## AlGa5In2O12 in P1, no. 1
HSE06@PBE results
calculated band gap E_g: 3.5 eV

## titanium(IV) bromide (TiBr4) in P2/c, no. 13
vdW-DF-cx results
calculated band gap E_g: 1.7 eV

## Bi2Sb4Se9, atomically thin sheet
HSE06 results
calculated band gap E_g: 1.0 eV

## SnGeSi4O12 in C2
PBEsol results
calculated band gap E_g: 3.7 eV

## AuMg3, (0001)-oriented slab, about 8 Å thick
LDA results
calculated band gap E_g: 0.0 eV

## AsGe5P5Si in Cm, no. 8, atomically thin sheet, 3 layers
r2SCAN+D3(BJ) results
calculated band gap E_g: 1.1 eV

## ordered Hf0.75Ti0.25O2 in I-42m, no. 121
PBE0 results
calculated band gap E_g: 5.9 eV

## Bi4S8Sb2Te, atomically thin sheet
HSE06@PBE results
calculated band gap E_g: 1.2 eV

## BiGa2SbTe6, atomically thin sheet
AM05 results
calculated band gap E_g: 0.7 eV

## (0001)-oriented 4H-germanium surface, 6.6 Å film, hydrogen-capped
HSE06 results
calculated band gap E_g: 1.5 eV

## (100)-oriented NbSi4W surface in C2/m, no. 12, 16.1 Å film
PBEsol results
calculated band gap E_g: 0.0 eV

## (110)-oriented ordered Zr0.5Ti0.5O2 surface in Pmc21, no. 26, 7.2 Å film
RPBE results
calculated band gap E_g: 3.3 eV
lab value: bulk Zr0.5Ti0.5O2 (alloy, Pbcn): band gap 3.65 eV (diffuse reflectance at room temperature)

## MoSSe in Pm, sheet, 1 layer
PBE+D3(BJ) results
calculated band gap E_g: 1.7 eV
lab value: MoSSe (P3m1): band gap 1.96 eV (film, 1 layer, 13 K, scanning tunnelling spectroscopy)

## (010)-oriented monoclinic zirconium(IV) oxide surface in P21/c, no. 14, 7.9 Å film
HSE06@PBE results
calculated band gap E_g: 3.6 eV
lab value: bulk ZrO2 (monoclinic, P21/c): band gap 5.83 eV (direct)

## zircon (ZrSiO4)
LDA results
calculated band gap E_g: 4.8 eV
lab value: band gap 6.5 eV (body-centred tetragonal, approximate)

## (11-20)-oriented ordered Mg0.5Cd0.5S surface in R3m, no. 160, 4.1 Å film
HSE06@PBE results
calculated band gap E_g: 3.8 eV

## Ni2MnIn in Fm-3m, (110) surface, 6.4 Å film
PW91 results
calculated band gap E_g: 0.0 eV

## β-disodium disulfide
HSE06@PBE results
calculated band gap E_g: 2.3 eV

## CdHg2STe2 in P3m1, no. 156
PBE results
calculated band gap E_g: 0.0 eV

## cesium trichlorogermanate (CsGeCl3) in P21/m, no. 11
HSE06@PBE results
calculated band gap E_g: 4.7 eV

## Ge5Si in Imm2, no. 44
HSE06@PBE results
calculated band gap E_g: 0.7 eV

## (11-20)-oriented AsGa2N surface in P3m1, no. 156, 5.4 Å film
PBE results
calculated band gap E_g: 0.5 eV

## (100)-oriented NiTh surface in Pnma, no. 62, 13.9 Å film
r2SCAN results
calculated band gap E_g: 0.0 eV

## (10-10)-oriented wurtzite indium monophosphide surface, 3.6 Å film
PBE results
calculated band gap E_g: 2.1 eV
lab value: InP (P63mc): band gap 1.42 eV (nanostructure, 300 K, photoluminescence)

## (100)-oriented CaCdF4 surface in Pmmn, no. 59, 7.8 Å film
PBE results
calculated band gap E_g: 3.8 eV

## ordered Sn1.5Ge1.5H, atomically thin sheet, with Cl for the outermost H
HSE06 results
remark: doubtful: the step to a band edge, which was taken from another method's bands, may not hold here
calculated band gap E_g: 0.0 eV

## Cs4Ba3Na5 in Amm2
PBE results
calculated band gap E_g: 0.0 eV

## BaSc2B2O7 in R32
HSE06 results
calculated band gap E_g: 5.8 eV

## ordered InP0.6As0.4 in I-4m2, no. 119
PBE+D3(BJ) results
calculated band gap E_g: 0.2 eV
lab value: InP0.6As0.4 (alloy, F-43m): band gap 0.93 eV (film, 4 K, photoluminescence)

## ordered Hf0.5Zr0.5Si2 in Pmma, no. 51
LDA results
calculated band gap E_g: 0.0 eV

## K2BiPb3 in R-3m
PBEsol results
calculated band gap E_g: 0.0 eV

## orthorhombic germanium(II) sulfide, atomically thin sheet, 3 layers
HSE06@PBE results
calculated band gap E_g: 1.9 eV
lab value: GeS (Pnma): band gap 1.6 eV (nanostructure, 60 layers, absorption edge)